Simulation summary

| Compound | Symmetry | Case | lab value | Functional | Remark | Result |
|---|---|---|---|---|---|---|
| Sc2FeCo3 | R-3m, #166 | -0.8% biaxial strain in the (0001) plane | - | DFT (LDA) | - | D(E) averaged from about 0.2 eV below to about 0.2 eV above EF 0.991 states/eV per atom; spin polarization near the Fermi level -19.67 %; maximum spin magnetic moment on a single atom 1.375 μ_B |
| Ta3WS6 | R3 | - | - | DFT (r2SCAN) | doubtful: it includes the strain energy of another functional's geometry | E_f -0.9 eV atom⁻¹ |
| MgY | Pm-3m, #221 | on the lattice of MgLa | - | hybrid DFT (HSE06) | - | calculated bandgap 0.0 eV |
| HfZr2Se6 | P-31m, #162 | P-31m order with 67% unlike pairs | - | r2SCAN0 | - | calculated bandgap 2.0 eV |
| C6H8Al2O4 | P-1 | -1% uniaxial strain along [001] | - | G0W0+BSE | - | Eb^exc of the direct-exciton ground state 1.407 eV; excitation energy of the lowest-lying bright excitonic state 4.410 eV; n(589 nm) with excitonic effects 1.779 |
| K5AuAs2 | R-3m | - | K5AuAs2 (P63/mmc): volume = 34.15 Å³/atom (diffraction) | MACE-MPA-0 (machine-learned potential) | - | cell volume per atom 32 Å^3/atom |
| Ge2SeTe | - | 2D form, +3% uniaxial strain along a shortest lattice vector | - | HSE12s | doubtful | CBM depth below vacuum 3.7 eV |
| Fe4PtNi | P6/mmm, #191 | -1% biaxial strain in the (0001) plane | - | DFT (LDA) | - | D(E) averaged from about 0.2 eV below to about 0.2 eV above EF 1.315 states/eV per atom; spin polarization near the Fermi level 32.08 %; maximum spin magnetic moment on a single atom 1.713 μ_B |